Simulation summary

| compound | space group | case | theory | remark | computed band-gap energy [eV] | experimental value |
|---|---|---|---|---|---|---|
| Hf₅Se₉Te | P3m1 | -2% biaxial strain in the (0001) plane | rev-vdW-DF2 | - | 0.00 | - |
| C₁₇H₁₀N₅O₈Te₄ | P-1 | - | r²SCAN+D3(BJ) | - | 0.95 | - |
| TiSi₂O₆ | C2 | +3.6% uniaxial strain along [010] | HSE06 | - | 6.04 | - |
| Sr₂SnO₄ | P2₁/c | +1.6% uniaxial strain along [010] | mBEEF | - | 3.06 | unstrained Sr2SnO4 (Cmce): optical gap = 4.6 eV (roughly, at an unstated temperature, by optical absorption) |
| C₆H₂Ga₂Cl₂O₄ | P-1 | -0.8% uniaxial strain along [100] | HSE06+D3 | - | 2.57 | - |
| Mg₃RuPd₂Si₃ | P-62m | - | r2SCAN | - | 0.00 | - |
| InTaO4 | Cmcm | -1.6% biaxial strain in the (001) plane | M06-SX | - | 5.08 | - |
| Mg₄ZnS₅ | R3m | +0.75% uniaxial strain along [11-20] | PBEsol | - | 2.59 | - |
| C16H24Br4CuN2 | C2 | on the lattice of C16H24Cl4CuN2 | HSE06+D3 | - | 2.25 | - |
| Pt₂Ni₃Si₄ | P3m1 | - | WC | - | 0.00 | - |
| ZnTe | P6₃/mmc | started as P63/mmc | vdW-DF-C09 | - | 0.00 | ZnTe (zincblende, F-43m): band gap = 2.28 eV (300 K) |
| AgHf₂N₃ | P-3m1 | - | HSE06 | - | 2.93 | - |
| KAg3ZrSe2S2 | Cmm2 | +1% biaxial strain in the (001) plane | HSE06 | - | 2.17 | - |
| Fe₁₃Ni | Amm2 | -0.75% biaxial strain in the (100) plane | PBEsol | doubtful | 0.00 | - |
| FeF₄ | I-42m | - | r²SCAN+D3(BJ) | - | 1.83 | - |
| Ag₂HgSiOTe₃ | Cm | - | PBEsol | - | 0.22 | - |